| compound | symmetry | theory | theoretical band gap [eV] | measured |
|---|---|---|---|---|
| V2O5 | Pnma, orthorhombic | HSE | 3.56 | V2O5 (Pmmn): band gap 2.23 eV |
| In3Se2S2 | C2/m | r2SCAN+rVV10 | 0.00 | - |
| Mg2ZnP2 | P3m1, trigonal | r2SCAN+rVV10 | 1.35 | - |
| Ag2InAlO4 | P-3m1 | HSE | 2.05 | - |
| Pd8Se | I4/mmm, tetragonal | r2SCAN+rVV10 | 0.00 | - |
| KSbO3 | R-3, rhombohedral | r2SCANh | 4.57 | - |
| ordered Hg0.2Cd0.8Te | R3m, rhombohedral | HSE | 0.97 | Hg0.2Cd0.8Te (alloy, F-43m): band gap 1.05 eV (300 K, optical transmission) |
| PbS | Pnma | HSE06 with spin-orbit coupling | 1.32 | PbS (phase not stated): band gap 0.4 eV (298 K, depends on assumed effective masses, p-n junction measurements) |